Calculated properties

Within HSE06 hybrid DFT, Ta3AlC2 (P63/mmc) (at 16 GPa) is found to have a calculated VBM–CBM gap of 0.0 eV.
Ba2HgO2Br2 (C2/m, #12) was studied in HISS+SOC, where its calculated VBM–CBM gap equals 5.6 eV.
Within DD-r2SCANH+SOC, CaSbO2Cl (P21/m, #11) is found to have a calculated VBM–CBM gap of 5.5 eV.
Within r2SCAN-L, Nb2Ni3Co (R-3m, #166) (external pressure of 7.5 GPa) is found to have a calculated VBM–CBM gap of 0.0 eV.
ScSbO4 (Cmmm, #65) (ε_biax = -3% in the (010) plane) was studied in HSE06 hybrid DFT, where its calculated VBM–CBM gap equals 4.1 eV.
Within HSE06 hybrid DFT, Ti2RhPtGa2 (P-6m2, #187) (ε_biax = +0.8% in the (0001) plane) is found to have a calculated VBM–CBM gap of 0.0 eV.
Within mBEEF, gamma-gallium selenide is found to have a calculated VBM–CBM gap of 1.6 eV. When it is measured, the band gap is 2.0 eV.
Pt2Ge (P-62m, #189) (at the lattice parameters of Ni2Ge) was studied in HSE06 hybrid DFT, where its calculated VBM–CBM gap equals 0.0 eV.